Calculated properties

rocksalt CoO by vdW-DF-cx (remark: the mean of the levels into which its lower symmetry splits it; the same as its TO mode, since it is a metal in this method) -> longitudinal-optical (LO) phonon frequency at the Brillouin zone center 369 cm-1; vs measured: zone-centre LO phonon 520 cm⁻¹ (rock-salt, neutron scattering)
scheelite SrWO4 (I41/a), on the r2SCAN structure by RPA -> enthalpy of formation -2.81 eV/atom; vs measured: formation enthalpy -393 kcal/mol (298 K)
cubic Mg2Sn by rVV10 -> elastic tensor component C33 66.3 GPa, elastic tensor component C44 29.7 GPa, elastic tensor component C66 29.7 GPa; vs measured: C44 36.6 GPa (300 K)
CsCl-type ScAl by DFT-r2SCAN -> cell volume per atom 19.1 Å³ per atom
spinel ZnFe2O4, using the r2SCAN+U-optimized structure by DFT-HSE06 -> calculated minimum vertical gap between the valence and conduction bands 2.86 eV; vs measured: smallest direct gap 2.33 eV (spinel, ceramic, optical, partially inverted spinel, diffuse reflectance)
rocksalt PbSe by rev-vdW-DF2 -> elastic tensor component C33 131 GPa, elastic tensor component C44 16.7 GPa, elastic tensor component C66 16.7 GPa; vs measured: C44 15.9 GPa (300 K)
MnPSe3 (#148) by r2SCAN+D4 (remark: in its own antiferromagnetic order) -> magnetic moment 0.00 Bohr magnetons per atom
KH3Se2O6 (Pbcn) by DFT-r2SCAN -> cohesive energy per atom 3.58 eV/atom